{"compound": "Ta2Li2SeS3", "space_group": "P3m1", "system": "+1.5% [1-100] uniaxial strain, lateral dimensions fixed", "method": "GGA-PBEsol", "remark": "without LO-TO splitting", "highest phonon wavenumber at q = 0 (without LO–TO splitting) [cm⁻¹]": 444}
{"compound": "KTaF6", "space_group": "Fm-3m", "system": "on the lattice of RbTaF6", "method": "GGA-PBEsol", "remark": "without LO-TO splitting", "highest phonon wavenumber at q = 0 (without LO–TO splitting) [cm⁻¹]": 672}
{"compound": "LiCsS", "space_group": "P4/nmm", "method": "PET-OMAD-S (machine-learned potential)", "remark": "without LO-TO splitting", "highest phonon wavenumber at q = 0 (without LO–TO splitting) [cm⁻¹]": 372}
{"compound": "AlGaNAs", "space_group": "P3m1", "method": "HSE", "remark": "without LO-TO splitting", "highest phonon wavenumber at q = 0 (without LO–TO splitting) [cm⁻¹]": 729}
{"compound": "Mo3Ni", "space_group": "Cmmm", "method": "EAM (force field)", "remark": "doubtful: it relaxed to a cell whose proportions differ from the given one's by over 8%; without LO-TO splitting", "highest phonon wavenumber at q = 0 (without LO–TO splitting) [cm⁻¹]": 279}
{"compound": "GaMgPt2", "space_group": "P4/mmm", "method": "HSE", "remark": "without LO-TO splitting", "highest phonon wavenumber at q = 0 (without LO–TO splitting) [cm⁻¹]": 290}
{"compound": "A15 AuTa3", "space_group": "Pm-3n", "system": "uniaxially strained by +1% along [001]", "method": "HSE12s", "remark": "without LO-TO splitting", "highest phonon wavenumber at q = 0 (without LO–TO splitting) [cm⁻¹]": 252}
{"compound": "ZnCd3S4", "space_group": "R3m", "method": "r²SCAN", "remark": "without LO-TO splitting", "highest phonon wavenumber at q = 0 (without LO–TO splitting) [cm⁻¹]": 327}
{"compound": "Ga2Na2SSe3", "space_group": "C2", "method": "HSE", "remark": "without LO-TO splitting", "highest phonon wavenumber at q = 0 (without LO–TO splitting) [cm⁻¹]": 354}
{"compound": "Ba2SSe", "space_group": "R-3m", "method": "GGA-PBEsol", "remark": "without LO-TO splitting", "highest phonon wavenumber at q = 0 (without LO–TO splitting) [cm⁻¹]": 187}
{"compound": "CuAu-ordered copper indium disulfide", "space_group": "P-4m2", "system": "(001) biaxial strain, ε = +1%", "method": "WC", "remark": "without LO-TO splitting", "highest phonon wavenumber at q = 0 (without LO–TO splitting) [cm⁻¹]": 300, "experiment": "unstrained CuInS2 (I-42d): highest zone-centre phonon = 328 cm⁻¹ (infrared spectroscopy)"}
{"compound": "Mo2Si3C5", "space_group": "R3m", "method": "r²SCAN", "remark": "without LO-TO splitting", "highest phonon wavenumber at q = 0 (without LO–TO splitting) [cm⁻¹]": 846}
{"compound": "LaNi4Ga", "space_group": "Cmmm", "method": "PET-OMat-S (machine-learned potential)", "remark": "without LO-TO splitting", "highest phonon wavenumber at q = 0 (without LO–TO splitting) [cm⁻¹]": 274}
{"compound": "titanium monophosphide (TiP)", "space_group": "Fm-3m", "system": "in the AlP lattice", "method": "HSE", "remark": "without LO-TO splitting", "highest phonon wavenumber at q = 0 (without LO–TO splitting) [cm⁻¹]": 316}
{"compound": "Cr2Mn", "space_group": "Cmcm", "system": "-0.8% biaxial strain in the (010) plane", "method": "CHGNet 0.3.0 (machine-learned potential)", "remark": "without LO-TO splitting", "highest phonon wavenumber at q = 0 (without LO–TO splitting) [cm⁻¹]": 226}
{"compound": "trinickel nitride (Ni3N)", "space_group": "P-6m2", "system": "in the Mn3N lattice", "method": "GGA-PBEsol", "remark": "without LO-TO splitting", "highest phonon wavenumber at q = 0 (without LO–TO splitting) [cm⁻¹]": 582}
{"compound": "CuAgSb", "space_group": "F-43m", "system": "(001) biaxial strain, ε = -3%", "method": "BEEF-vdW", "remark": "without LO-TO splitting", "highest phonon wavenumber at q = 0 (without LO–TO splitting) [cm⁻¹]": 173}
{"compound": "SnGeC", "space_group": "P3m1", "method": "GGA-PBEsol", "remark": "without LO-TO splitting", "highest phonon wavenumber at q = 0 (without LO–TO splitting) [cm⁻¹]": 694}
{"compound": "aluminium telluride (Al2Te3)", "space_group": "Cc", "system": "pressurized to 2 GPa", "method": "GGA-PBEsol", "remark": "without LO-TO splitting", "highest phonon wavenumber at q = 0 (without LO–TO splitting) [cm⁻¹]": 363}
{"compound": "GaIr2Mg", "space_group": "P4/mmm", "system": "(100) biaxial strain, ε = +0.75%", "method": "r²SCAN", "remark": "without LO-TO splitting", "highest phonon wavenumber at q = 0 (without LO–TO splitting) [cm⁻¹]": 356}
{"compound": "HfTi4S4Se6", "space_group": "P3m1", "method": "rVV10", "remark": "without LO-TO splitting", "highest phonon wavenumber at q = 0 (without LO–TO splitting) [cm⁻¹]": 335}
{"compound": "CuBi2CrO6", "space_group": "C2/m", "method": "GGA-PBEsol", "remark": "doubtful; without LO-TO splitting", "highest phonon wavenumber at q = 0 (without LO–TO splitting) [cm⁻¹]": 611}
{"compound": "L12 AgPt3", "space_group": "Pm-3m", "system": "uniaxially strained by +0.8% along [001]", "method": "GGA-PBEsol", "remark": "without LO-TO splitting", "highest phonon wavenumber at q = 0 (without LO–TO splitting) [cm⁻¹]": 205}
{"compound": "ZnPt2Sc", "space_group": "I4/mmm", "system": "-2.25% [100] uniaxial strain, lateral dimensions fixed", "method": "HSE", "remark": "without LO-TO splitting", "highest phonon wavenumber at q = 0 (without LO–TO splitting) [cm⁻¹]": 284}